Computed values

- GeSi5 (space group P-3m1), +2% [0001] uniaxial strain, lateral dimensions fixed: r²SCAN lowest optical phonon frequency at Γ (imaginary shown as negative) 62.49 1/cm
- Ga3Pt5 (space group Pbam), -2% strain applied along the [001] axis: r²SCAN volume 15 A^3/atom; vs experiment: unstrained Ga3Pt5 (Cmmm): volume 14.74 Å³/atom (diffraction)
- LiF2H (space group R-3m), +3% (11-20) biaxial strain: rSCAN elastic strain energy 6.499 meV/atom, average in-plane stress (σxx + σyy)/2 (tensile > 0) 4.740 GPa
- ZrGe (space group Pnma), at 4 GPa: optB86b-vdW volume 18 A^3/atom
- 9R-ZnS (space group R3m): r²SCAN single-crystal elastic constant C13 44.99 GPa, single-crystal elastic constant C33 149.8 GPa, single-crystal elastic constant C44 30.08 GPa, polycrystalline Poisson's ratio ν (Hill average) 0.304, vL (polycrystal) 5.514 km s⁻¹, vt (polycrystal) 2.928 km s⁻¹; vs experiment: ZnS (cubic, F-43m): Poisson's ratio 0.31 (polycrystal, 293 K); ZnS (sphalerite, F-43m): longitudinal speed of sound 5.38 km/s, transverse speed of sound 2.56 km/s (mean value for mineral)
- PbSr2Ba3O6 (space group C2): MACE-MPA-0+D3(BJ) (machine-learned potential) (remark: without LO-TO splitting) highest-frequency Γ mode without LO–TO splitting 387 1/cm
- BaPdSb (space group P63/mmc): MS1 (remark: doubtful: it includes the strain energy of another functional's geometry) E_form -1.0 eV atom⁻¹
- C6F6 (space group P21/c): HSE06+D3(BJ) calculated bandgap energy 4.7 eV; vs experiment: C6F6 (fluorographene): optical gap 3.1 eV (fluorinated graphene paper, approximate, optical transmission)
- Al3AgNiCo (space group I4/mmm), ordering with I4/mmm symmetry, 80% of pairs unlike: PET-OMat-S (machine-learned potential) volume 13 A^3/atom
- ZrHf3As4O2 (space group Amm2): r²SCAN volume 28 A^3/atom
- Zr3KO6 (space group Cm): HSE06 (remark: doubtful: it includes the strain energy of another functional's geometry) E_form -3.1 eV atom⁻¹
- Au4PtCr3 (space group P2/m): PBEsol calculated bandgap energy 0.0 eV
- B6As5Sb (space group Cm), -2% (001) biaxial strain: SCAN+rVV10 electron effective mass m* 0.29 m0
- BaSeCl (space group C2/m): r²SCAN E_form -2.2 eV atom⁻¹
- CdMgS2 (space group Cm): LDA (remark: doubtful: it includes the strain energy of another functional's geometry) relative energy E_rel (reference: Pmc21 ordering) 0.493 meV/atom
- Zn2Mg2S3Te (space group R3m): PBEsol E_form -0.9 eV atom⁻¹
- MgLi2GeTe4 (space group I-4): PBEsol elastic Debye temperature θD 154.3 K
- TiCaP2O8 (space group C2/m): HSE06 calculated bandgap energy 4.1 eV
- C14H10N4O4 (space group P-1), at p = 2 GPa: rVV10 volume 9 A^3/atom; vs experiment: C14H10N4O4 (P-1) at ambient pressure: volume 10.53 Å³/atom (298 K, diffraction)
- Ga5Co4Mn (space group P4/mmm): PET-OMat-S (machine-learned potential) shear modulus (VRH average) 63.54 GPa, Young's modulus (Voigt–Reuss–Hill average) 167.2 GPa, single-crystal elastic constant C11 231.3 GPa, single-crystal elastic constant C12 98.81 GPa, single-crystal elastic constant C13 133.1 GPa, single-crystal elastic constant C33 172.0 GPa
- AlTlPAs (space group I41md): MS2 density of states within about 0.2 eV of the Fermi energy 0.330 states/eV per atom
- magnesium nitride chloride (Mg2NCl) (space group P-6m2): rev-vdW-DF2 ρ 2.204 g/cm^3, average nearest-neighbor distance 2.202 Å, lattice parameter along the a axis 3.724 Å, unit cell dimension c 18.45 Å, average first-shell bond length around the Mg site 2.151 Å
- YTaGe (space group I4/mmm): PET-MAD-S 1.6 (machine-learned potential) E_form -0.7 eV atom⁻¹
- SrAlGeH (space group P3m1), +1% biaxial strain in the (10-10) plane: r²SCAN electron effective mass m* 0.26 m0